{"formula": "intermetallic Nb4Ta3Mo2", "sg": "P-3m1, trigonal", "case": "2 GPa", "xc": "DFT-PBEsol", "remark": "doubtful", "density of states within about 0.2 eV of the Fermi level [states/eV per atom]": 0.968}
{"formula": "ordered HgSnSe1.5Te0.5", "sg": "Amm2, orthorhombic", "xc": "r2SCAN+rVV10", "formation energy [eV/atom]": -0.2}
{"formula": "K2ZrTaN6 (potassium zirconium tantalum nitride)", "sg": "I4/mmm, tetragonal", "xc": "DFT (r2SCAN)", "lattice constant a [Å]": 5.967, "lattice constant c [Å]": 8.451, "density [g/cm³]": 4.795, "mean distance to the nearest neighbour [Å]": 2.247}
{"formula": "BeNa2GeSb2", "sg": "P3m1, trigonal", "xc": "DFT-PBEsol", "shear modulus (Hill average) [GPa]": 17.28, "Young's modulus (Hill average) [GPa]": 44.13, "elastic constant C11 [GPa]": 95.93, "elastic constant C12 [GPa]": 27.24, "elastic constant C13 [GPa]": 11.54}
{"formula": "Al2InAs3 (aluminum indium arsenide)", "sg": "Cmc21, orthorhombic", "case": "-0.75% uniaxial deformation along [001]", "xc": "hybrid DFT (HSE06)", "calculated smallest direct gap [eV]": 2.012, "energy relative to the unstrained cell [meV/atom]": 0.567, "uniaxial stress, positive in tension [GPa]": -0.986}
{"formula": "Mg2MoInO6 (magnesium molybdenum indium oxide)", "sg": "R3, rhombohedral", "xc": "CAM-B3LYP", "magnetic moment [μB/atom]": 0.1}
{"formula": "C4H12Ag2N4O8Pt", "sg": "P21/c", "case": "at 1.5 GPa", "expt.": "C4H12Ag2N4O8Pt (P21/c) at ambient pressure: volume 10.39 Å³/atom (120 K, diffraction)", "xc": "HSE06+D3", "volume [Å³/atom]": 10}
{"formula": "Hg4BeSe3S2", "sg": "Imm2, orthorhombic", "case": "2 GPa", "xc": "SG4", "volume [Å³/atom]": 24}
{"formula": "AlB3NP3", "sg": "Pm, monoclinic", "xc": "BEEF-vdW", "formation energy [eV/atom]": -0.1}
{"formula": "intermetallic Sc3Ag2Hg", "sg": "P4/mmm, tetragonal", "xc": "DFT (r2SCAN)", "formation energy [eV/atom]": -0.4}
{"formula": "double perovskite TaLa2NaO6", "case": "(001) biaxial strain, ε = -0.5%", "xc": "PET-OMAD-S (machine-learned potential)", "energy relative to the unstrained cell [meV/atom]": 0.363, "mean in-plane stress, positive in tension [GPa]": -0.834}
{"formula": "Mg2MnCl6 (magnesium manganese chloride)", "sg": "C2/m, monoclinic", "case": "magnetic moments reversed on every other (010) plane", "xc": "rev-vdW-DF2", "largest spin moment on one atom [μB]": 4.422, "energy relative to the ferromagnetic start [meV per Mn atom]": -1.25}
{"formula": "hanawaltite (Hg7O3Cl2)", "case": "(001) biaxial strain, ε = -2%", "xc": "CHGNet 0.3.0 (machine-learned potential)", "energy relative to the unstrained cell [meV/atom]": 0.343, "mean in-plane stress, positive in tension [GPa]": -0.174}
{"formula": "intermetallic CrAg2", "sg": "I4/mmm, tetragonal", "xc": "hybrid DFT (HSE06)", "volume [Å³/atom]": 18}
{"formula": "Zr7PtSi8 (zirconium platinum silicide)", "sg": "Cm, monoclinic", "xc": "DFT (r2SCAN)", "mean distance from the Pt site to its 7 nearest neighbours [Å]": 2.752}
{"formula": "NiCrSb2", "sg": "P63/mmc", "case": "on the lattice of NiWSb2", "xc": "BEEF-vdW", "calculated band gap [eV]": 0.0}
{"formula": "BaAgPb6", "sg": "P4/mmm", "xc": "DFT-PBEsol", "density of states within about 0.2 eV of the Fermi level [states/eV per atom]": 0.395, "shear modulus (Hill average) [GPa]": 6.84, "Young's modulus (Hill average) [GPa]": 19.44, "elastic constant C11 [GPa]": 51.57, "elastic constant C12 [GPa]": 29.76, "elastic constant C13 [GPa]": 36.95}
{"formula": "GaAl2Sb3 (gallium aluminum antimonide)", "sg": "P3m1, trigonal", "xc": "DFT (r2SCAN)", "volume [Å³/atom]": 29}
{"formula": "C10O10Mn2", "sg": "C2/c, monoclinic", "case": "lattice fixed to that of C10O10Tc2", "xc": "r2SCAN+rVV10", "remark": "doubtful", "electron effective mass [m_e]": 5.94}
{"formula": "Sc3As2Se", "sg": "P-3m1, trigonal", "xc": "DFT (r2SCAN)", "reflectance at 589 nm [%]": 32.93, "refractive index at 589 nm": 3.096, "extinction coefficient at 589 nm": 1.299, "refractive index at 193 nm": 1.846, "extinction coefficient at 193 nm": 1.790}
{"formula": "MgTiH6 (magnesium titanium hydride)", "sg": "R-3, rhombohedral", "xc": "PBEsol+DMFT", "largest lasting moment of a d shell in the paramagnet [μB]": 0.114, "largest instantaneous moment of a d shell [μB]": 1.370, "mass enhancement of the quasiparticles": 1.170}
{"formula": "U2PtC2 (uranium platinum carbide)", "sg": "I4/mmm, tetragonal", "expt.": "band gap 0 eV (tetragonal, a metal, no gap)", "xc": "DFT-PBEsol", "calculated band gap [eV]": 0.0}
{"formula": "CIN", "sg": "R3m, rhombohedral", "xc": "r2SCAN+D3(BJ)", "electron effective mass [m_e]": 0.91}
{"formula": "intermetallic Mg5PdIn2", "sg": "I4/mmm, tetragonal", "case": "(001) in-plane biaxial strain of +1%, no out-of-plane cell relaxation", "xc": "SCAN", "remark": "doubtful", "density of states within about 0.2 eV of the Fermi level [states/eV per atom]": 0.315}